First-principles data

crystal & space group & case & method & remark & result & measured \\
\hline
W$_2$GeSi$_3$ & Pm & +3% uniaxial strain along [001] & PBEsol & - & calculated E$_{gap}$ 0.00 eV & - \\
rutile WO$_2$ & - & - & PBEsol & - & atomic volume 11.0 A^3/atom & WO2 (P21/c): volume = 11.09 Å³/atom (diffraction) \\
Hf3ZrN4 & Cmmm & - & PBEsol & - & Debye temperature from elastic wave velocities 533.1 K & - \\
cubic perovskite RbPbBr$_3$ & - & - & r²SCAN & - & formation energy per atom -1.53 eV/atom & - \\
BiScO$_3$ & Pnma & - & CHGNet 0.3.0 (machine-learned potential) & - & atomic volume 13.4 A^3/atom & BiScO3 (C2): volume = 13.73 Å³/atom (diffraction) \\
HfSiO$_4$ & I$\bar{4}$m2 & - & PBE & - & atomic volume 11.5 A^3/atom & HfSiO4 (I41/amd): volume = 10.73 Å³/atom (diffraction) \\
CuNi$_3$Ag$_2$Sn$_2$ & Pmm2 & - & PBEsol & doubtful: it relaxed to a cell whose proportions differ from the given one's by over 8% & density of states within about 0.2 eV of the Fermi energy 0.495 states/eV per atom & - \\
Fe3Co3Pt2 & Pmmm & - & MACE-MPA-0 (machine-learned potential) & - & polycrystalline shear modulus in the Voigt-Reuss-Hill approximation 82.57 GPa; isotropic Young's modulus in the Voigt–Reuss–Hill (VRH) scheme 217.3 GPa; Poisson's ratio (Hill) 0.316; longitudinal sound speed in the polycrystalline material 5.067 km/s; v$_t$ (polycrystal) 2.628 km/s; Debye temperature from elastic wave velocities 374.8 K & - \\
KNaGe$_7$ & P3m1 & - & PET-OMat-S (machine-learned potential) & - & frequency of the lowest Γ-point optical mode (negative values denote imaginary frequencies) 39.85 cm⁻¹ & - \\
ZrTi3Si8 & Amm2 & +1.5% uniaxial strain along [100] & r²SCAN & - & unit-cell edge length a 7.284 Å; unit cell dimension b 3.559 Å; lattice parameter c 13.85 Å; mass density 4.251 g/cm^3; nearest-neighbor distance averaged over all atoms 2.515 Å; min. Si–1NN distance 2.366 Å & - \\
V$_2$Ir$_3$Cu$_3$ & P$\bar{4}$m2 & at 15 GPa & PBEsol & - & atomic volume 12.2 A^3/atom & - \\
Nb$_2$VFe$_9$ & P6$_3$mc & - & PBE & - & atomic volume 12.5 A^3/atom & - \\